Calculated properties

crystal; symmetry; method; V/N [Å3/atom]; observed
intermetallic MgPd6Sn; P4/mmm; DFT (r2SCAN); 15.6; -
LaHf2CuP4 (lanthanum hafnium copper phosphide); Cmcm; DFT (r2SCAN); 19.6; -
intermetallic YRhAl2; Cmcm; DFT (r2SCAN); 18.8; -
intermetallic Zn3Ga8; Pm-3m; DFT (r2SCAN); 18.1; -
KCu5V3O13; P-1; DFT (r2SCAN); 11.9; volume 12.09 Å³/atom (diffraction)
LaFe6Si6; P6/mmm; DFT (r2SCAN); 13.6; -
Y4AsP3; Cmmm; DFT (r2SCAN); 23.4; -
intermetallic ZnGaSn; I4mm; DFT (r2SCAN); 20.2; -
Li2MnVSe4 (lithium manganese vanadium selenide); P2/m; DFT (r2SCAN); 18.8; -
intermetallic GdCo3Ga2; P6/mmm; DFT (r2SCAN); 14.9; -
K4Pa3UO12 (potassium protactinium uranium oxide); Im-3m; DFT (r2SCAN); 16.4; -
intermetallic LaNiCu2Al4; R-3m; DFT (r2SCAN); 16.8; -
NaCdIn2(PO4)3; C2/c; DFT (r2SCAN); 12.8; volume 12.70 Å³/atom (diffraction)
intermetallic YHfPt; P4/nmm; DFT (r2SCAN); 23.8; -
intermetallic Cu9Ag; Cmmm; DFT (r2SCAN); 12.0; -
intermetallic CaMgPdGa2; Imm2; DFT (r2SCAN); 20.2; -
Cu2TaF8 (copper tantalum fluoride); P-3m1; DFT (r2SCAN); 13.1; -
intermetallic Th6CoTl2; P-62m; DFT (r2SCAN); 28.6; -
intermetallic PtCu; P4/mmm; DFT (r2SCAN); 13.5; -
NiPdS2 (nickel palladium sulfide); P-4m2; DFT (r2SCAN); 17.2; -
Zr10GeBi6; P-31m; DFT (r2SCAN); 23.0; -
Ba2Zn3In4Ge; P-4m2; DFT (r2SCAN); 25.8; -
Ag6AuGe (silver gold germanide); Amm2; DFT (r2SCAN); 17.3; -
YAgIn2; P4/mmm; DFT (r2SCAN); 23.1; -